DFT results

Within HSE06 hybrid DFT, NaBiZr2O6 (C2/m) is found to have a volume of 16.8 Å³/atom.
trigonal ordered Cd$_{0.75}$Zn$_{0.25}$S$_{0.75}$Te$_{0.25}$ (P3m1, #156) was studied in Stillinger-Weber (force field), where its volume equals 25.4 Å³/atom.
4H-Ge (P63/mmc) (+3% uniaxial strain along [0001]) was studied in r2SCAN meta-GGA, where its volume equals 23.4 Å³/atom. Experiment gives unstrained Ge (Fd-3m) a volume of 22.63 Å³/atom (298 K, diffraction).
tetragonal Pt$_{5}$Ni (P4/mmm, #123) (AFM, alternating (001) planes) was studied in r2SCAN meta-GGA, where its volume equals 14.6 Å³/atom.